r2SCAN+rVV10 predicts that rock-salt BaO [Fm-3m] has a bulk modulus of 79 GPa. In the lab, BaO (Fm-3m) shows a bulk modulus of 66.2 GPa (halite, isothermal).
r²SCAN gives HoPdSn [P-62m] a density of 10.11 g/cm³, an energy above competing phases of -97 meV/atom and a states at Fermi level of 0.32 per eV per atom.
r²SCAN gives the Hf15RuO32(100) surface [P1, no. 1] a surface energy of 1.87 J/m².
r²SCAN predicts that InHf4N3 [P63/mmc] has a density of 12.81 g/cm³, an energy above competing phases of 6 meV/atom, a cohesive energy of 6.86 eV/atom and a states at Fermi level of 0.22 per eV per atom.
PBEsol gives the C40 TiSi2(10-11) surface [P6222, no. 180] a work function of 4.64 eV. Experimentally, TiSi2 (Fddd) has a work function of 4 eV (approximate mid-value of reported values).
r2SCAN+U gives MnCrF5 [C2/c, no. 15] a volume of 12.9 Å³ per atom. In the lab, it shows a volume of 13.26 Å³/atom (diffraction).
r²SCAN predicts that the (001) surface of Ta5NbC4 [C2/m] has a work function of 3.50 eV.
r²SCAN gives AgHg2AlSe4 [I-42m] a bulk modulus of 54 GPa.
r²SCAN gives the SrAuIn(112) surface [Pnma, no. 62] a work function of 3.32 eV.
r²SCAN gives an interstitial Si atom (Si_i) in Mn2Fe7 [P-3m1, no. 164] (remark: with the framework broken) a binding energy of one added Si atom of -0.73 eV.
r2SCAN+rVV10 gives RbLiSnO2 [C2/m, no. 12] a bulk modulus of 28 GPa.
PBEsol gives Ba16Hf7RuO32 [P4/mmm, no. 123] a density of 7.43 g/cm³ and an energy above competing phases of 2 meV/atom.
RPBE gives ZnSnBi2 [I-42d, no. 122] (remark: relaxed again to a volume 10% larger than its try's) an adsorption energy of C by RPBE of 4.07 eV.
HSE06 predicts that double perovskite Sr2CaWO6 [P21/c, no. 14] has a calculated band gap of 4.65 eV. In the lab, Sr2CaWO6 (P21/c) shows a band gap of 3.51 eV (double perovskite, powder, optical gap quoted from earlier work).
r²SCAN predicts that Zr2Zn3Al [R-3m, no. 166] has a bulk modulus of 115 GPa.
r2SCAN+rVV10 predicts that the (001) surface of Pb5Bi4 [C2/m] has a work function of 3.88 eV.
HSEsol gives Ag8In8PTe7Se8 [C2] a net magnetic moment of 0.00 μB per atom.
a hydrogen-like model (on r2SCAN+rVV10's band mass) gives Mg-site In (InMg) in Mg2Ga2SeS4 [P-3m1, no. 164] (remark: a hydrogen-like estimate) a defect's donor level by HSE06, below the conduction-band bottom of 0.03 eV and a defect's deepest level by HSE06, from the nearer band edge of 0.03 eV.
r2SCAN+rVV10 gives LuNbGe [P4/nmm, no. 129] a volume of 19.9 Å³ per atom.
PBEsol gives the TaNbC2(10-14) surface [R-3m, no. 166] a surface energy of 1.78 J/m².
rev-vdW-DF2 predicts that Bi3AsTe6 [R3m, no. 160] has a volume of 33.1 Å³ per atom.
rev-vdW-DF2 gives Si15AsF64 [P-43m, no. 215] a volume of 16.2 Å³ per atom.
r²SCAN predicts that Sr24SnNb15O64 [R3m, no. 160] (remark: the magnetic order is undecided) has a net magnetic moment of 0.01 μB per atom.
r²SCAN predicts that the (100) surface of pyrite-type PtBi2 [Pa-3] has a surface energy of 0.59 J/m².